First-principles data

Q: What does PBEsol give for monoclinic AlGa2In2P5 (No. 8)?
A: The bulk modulus is 77 GPa.

Task: estimate the AM05 result for orthorhombic SnTiTe4(110) surface (No. 74) (d_slab = 5.7 Å).
Answer: density of states within about 0.2 eV of the Fermi level 0.361 states/eV per atom

Task: estimate the r2SCAN result for scacchite (MnCl2) (remark: not the ground state).
Answer: largest spin moment on one atom 4.528 μB

Q: What does r²SCAN+rVV10 give for trigonal SnI2 (No. 164)?
A: The calculated band gap is 1.93 eV.
In the lab, SnI2 (C2/m) shows a band gap of 2.4 eV.

Task: estimate the PBE result for Zr5CuSn3 (P63/mcm).
Answer: density of states within about 0.4 eV of the Fermi level 0.784 states/eV per atom

Task: estimate the r2SCAN result for In6As5Sb (P3m1).
Answer: lattice constant a 4.360 Å and lattice constant c 21.59 Å

Task: estimate the PBEsol result for trigonal AlInNSb(11-20) surface (No. 156) (d_slab = 3.9 Å).
Answer: ionization potential 5.15 eV

Task: estimate the PBE result for a Cu_{Al}^× center in rhombohedral AlInCu2O4 (No. 166) (32-atom simulation cell, with respect to the elemental phases).
Answer: formation energy 5.68 eV

Task: estimate the PBE result for a Hg_{Ga} center in orthorhombic Al3GaP3As (No. 25) (1 of 4 replaced).
Answer: lattice constant a 3.958 Å, lattice constant b 3.926 Å, lattice constant c 11.21 Å, mean distance from the doped site to its 4 nearest neighbours 2.550 Å and change in volume per atom 1.262 %

Task: estimate the PBEsol result for monoclinic TiSiGe(001) surface (No. 13) (d_slab = 6.0 Å).
Answer: work function 4.70 eV

Task: estimate the optB88-vdW result for Al5GaSb2As4 (P3m1) (remark: doubtful: it includes the strain energy of another functional's geometry).
Answer: energy of mixing from Ga3SbAs2 and Al3SbAs2 in the P3m1 structure 9.726 meV/atom

Task: estimate the HSE06@PBE result for the (110) surface of beta-Y2Si2O7 (C2/m) (10.7 Å film).
Answer: electron affinity 1.71 eV

Q: What does LDA give for a free-standing 2D crystal of Bi2Te3-type In2Te3 (2L)?
A: The work function is 5.45 eV.

Task: estimate the LDA result for orthorhombic ordered Zr0.5Ti0.5Si2(010) surface (No. 38) (d_slab = 5.4 Å).
Answer: density of states within about 0.2 eV of the Fermi level 0.806 states/eV per atom

Task: estimate the r2SCAN result for monoclinic Bi4Sb2STe8 (No. 12).
Answer: electron effective mass 0.13 m_e

Q: What does PBEsol give for chalcopyrite ZnSiAs2 (remark: doubtful)?
A: The static dielectric constant is 14.6.

Q: What does PBEsol give for MnFe2Co2Ni7 (Pmmm)?
A: The density of states within about 0.4 eV of the Fermi level is 0.882 states/eV per atom, the spin polarisation near the Fermi level is -39.63 % and the largest spin moment on one atom is 3.087 μB.

Task: estimate the SevenNet-0 (machine-learned potential) result for orthorhombic PtRuRe2Si2(100) surface (No. 31) (d_slab = 5.9 Å).
Answer: surface energy 1.72 J/m2

Task: estimate the PBE result for monoclinic Ga3Al5P7Sb (No. 8) (remark: doubtful).
Answer: electron effective mass 0.38 m_e

Q: What does PBEsol give for a Vac_{N}^× center (next to 6 Sc) in trigonal Sc2YN3 (No. 164) (supercell size: 24 atoms)?
A: The density of states within about 0.4 eV of the Fermi level is 0.181 states/eV per atom.

Q: What does PBE0 give for an As_{C} center in 2H-SiC (1 of 24 replaced)?
A: The calculated widest gap near the Fermi level is 2.983 eV and the calculated gap between filled and empty levels is 0.000 eV.
In experiments on undoped SiC (P63mc), the band gap is 3.33 eV (optical).

Q: What does HSE03 give for an I_{Te} center in a sheet of BiSbSe2Te (x_I = 25%)?
A: The calculated widest gap near the Fermi level is 0.909 eV and the calculated gap between filled and empty levels is 0.000 eV.

Task: estimate the r2SCAN result for tetragonal SnRuSr2O6 (No. 87).
Answer: density of states within about 0.4 eV of the Fermi level 0.210 states/eV per atom, spin polarisation near the Fermi level -97.51 % and largest spin moment on one atom 1.149 μB

Task: estimate the HSE06 result for a Bi_{Ge} center in orthorhombic Sn3Ge2SiN8 (No. 44) (1 of 4 replaced).
Answer: calculated gap between filled and empty levels 0.000 eV